According to r²SCAN, Mg1 Sn1 Yb1(10-10) (P-62m, #189) (19.5-Å-thick slab) has a mean distance to the nearest neighbour of 3.010 Å, a distance between the film's outermost nuclei of 18.56 Å and a shortest distance between two atoms of 2.865 Å.
According to GGA-PBEsol, a substitutional indium impurity at the gallium site (In_Ga) in Al1 Cu1 Ga4 (I4/mcm, #140) (6.25% In-doped) has a density of states within about 0.4 eV of the Fermi level of 0.315 states/eV per atom.
At the r2SCAN+D3(BJ) level, a neutral tungsten vacancy defect (v_W) (site 3 of 3) in Nb1 S6 Se2 W3 (P3m1, #156) (48-atom simulation cell, with respect to the elemental phases) shows a formation energy of 5.56 eV.
According to r2SCAN+SOC, Mg substituting for Hf (15-fold site) in Hf5Ge3 (P63/mcm) (1 in 20) (remark: doubtful: it includes the strain energy of another functional's geometry) has a substitution energy of 1.09 eV.
According to GGA-PBEsol, Ag1 Ba1 Sb1 Se3(001) (P2_1/m, #11) (9.0-Å-thick slab) has a surface energy of 0.34 J/m2.
At the HSE level, a neutral gold-on-indium antisite (Au_In) in Al3 Au2 In1 (P-4m2, #115) (supercell of 24 atoms) shows a density of states within about 0.4 eV of the Fermi level of 0.277 states/eV per atom.
At the HSE level, Au1 Cl2 I1 Rb4 (P2/m, #10) shows a computed widest gap near the Fermi level of 3.713 eV and a computed gap between filled and empty levels of 3.713 eV.
According to BEEF-vdW, a (100)-oriented film of Rh8 V1 (thickness ≈ 8 Å, indexed as {110} in the underlying cubic cell, Co substituted for the outermost Rh) (remark: doubtful) has a work function of 4.62 eV.
According to WC, Pd3 V1 (Pm-3m, #221) (remark: doubtful: the average over energy may be far from the value at the Fermi level itself, and can even change the other way) has a density of states within about 0.4 eV of the Fermi level of 1.009 states/eV per atom and a spin polarisation near the Fermi level of 75.28 %.
According to r²SCAN, Ca2 Sr1 Zn2 (Cmmm, #65) has a density of states within about 0.2 eV of the Fermi level of 0.780 states/eV per atom.
At the r²SCAN level, a substitutional tin impurity at the lithium site (Sn_Li) in antifluorite dilithium oxide (1 in every 16 substituted) shows a net spin moment of the cell of 1 μB and a largest spin moment on one atom of 0.145 μB.
At the GGA-PBEsol level, a neutral gold vacancy defect (v_Au) (site 3 of 3) in Au5 In2 Pd1 (Pbam, #55) (32-atom simulation cell, with respect to the elemental phases) shows a formation energy of 0.39 eV.
According to r²SCAN, K1 O3 Zr1 (C2/m, #12) (remark: doubtful: two programs disagree under PBEsol) has a formation energy of -2.73 eV/atom.
At the MACE-MPA-0 (machine-learned potential) level, KFeCl4 (P21/c) shows a volume of 31.5 Å³/atom. In the lab, KFeCl4 (P21) shows a volume of 29.37 Å³/atom (293 K, diffraction).
According to GGA-PBEsol, Na substituting for Mg in wurtzite MgSe (P63mc) (1 in 18) has a substitution energy of 2.28 eV.
According to r2SCAN+SOC, the (110) surface of MgLaSi2 (I41/amd) (6.0 Å film) has a work function of 3.47 eV.
According to r²SCAN, Co5 Mn1 Zn2(100) (I4/mmm, #139) (6.0-Å-thick slab) has a density of states within about 0.2 eV of the Fermi level of 0.687 states/eV per atom, a spin polarisation near the Fermi level of -47.12 % and a largest spin moment on one atom of 3.659 μB.
According to GGA-PBEsol, a neutral selenium vacancy defect (v_Se) (site 1 of 3) in Hf1 Se6 Sn2 (P-3m1, #164) (supercell of 36 atoms) has a computed widest gap near the Fermi level of 0.351 eV and a computed gap between filled and empty levels of 0.000 eV.
At the r2SCAN+D3(BJ) level, a neutral nitrogen vacancy defect (v_N) in At1 N1 Th1 (P4/nmm, #129) (supercell of 24 atoms) shows a mean outward shift of the defect site's first shell of neighbours of 0.048 Å and a largest shift of a host atom of 0.059 Å.
At the rVV10 level, a two-dimensional crystal of divanadium pentoxide (V2O5) (C2/m, #12) (1 layer thick) shows a computed smallest direct gap of 2.060 eV. In the lab, bulk V2O5 (Pmmn) shows a smallest direct gap of 2.3 eV (powder, diffuse reflectance).
According to r²SCAN, As5 Ga6 Sb1(10-10) (P31m, #157) (18.2-Å-thick slab) has a surface energy of 0.62 J/m2.
According to r²SCAN, RbTlLiMnH6 (P3m1) has a net magnetic moment of 0.20 μB/atom.
At the r²SCAN level, In substituting for Zn in SrZnOTe (P21) (1 in 8) shows a substitution energy of 1.26 eV.
According to GGA-PBEsol, Br2 Cl1 Cs2 F3 (P3m1, #156) has a volume of 34.2 Å³/atom.
At the HSE level, Ag1 Sr8(001) (I4/mmm, #139) (8.8-Å-thick slab) (remark: doubtful) shows a density of states within about 0.2 eV of the Fermi level of 0.860 states/eV per atom.
At the HLE17 level, In2 S2 Se2 Zn1 (Cmm2, #35) shows a mean electron effective mass of 0.22 m_e.
According to HSE06+D3(BJ), a neutral selenium vacancy defect (v_Se) (site 2 of 2) in S1 Se2 (P2_1, #4) (48-atom supercell, S-rich conditions) (remark: doubtful: it includes the strain energy of another functional's geometry) has a formation energy of 1.82 eV.
According to r2SCAN+D3(BJ)-ATM, a neutral Al vacancy (site 3 of 4) in InGa2Al4N7 (R3m) (42-atom cell, from the pure elements) has a formation energy of 9.09 eV.
At the GGA-PBEsol level, Fe7Ir (P4/mmm) shows a density of states within about 0.4 eV of the Fermi level of 0.889 states/eV per atom, a spin polarisation near the Fermi level of 19.65 % and a largest spin moment on one atom of 2.521 μB.
According to r²SCAN, Ag4 Au4 Ga1 Sn1 (C2, #5) has a density of states within about 0.4 eV of the Fermi level of 0.266 states/eV per atom and an energy of mixing from Au2Ag2Ga and Au2Ag2Sn in the C2/c structure of 6.644 meV/atom.
At the HSE level, a neutral Nb-on-Sc antisite in ScNb2Rh9 (P4/mmm) (48-atom cell) shows a density of states within about 0.4 eV of the Fermi level of 0.443 states/eV per atom.
At the HSE level, Cd4 O2 Rb4 S1 Se3 (P1, #1) shows a computed band gap of 2.45 eV.